Compound	Symmetry	expt.	Theory	Unit-cell edge length a [angstrom]	c [angstrom]
L10 AuCu	P4/mmm	a = 2.8, c = 3.67 Å (diffraction)	r2SCAN	2.870	3.527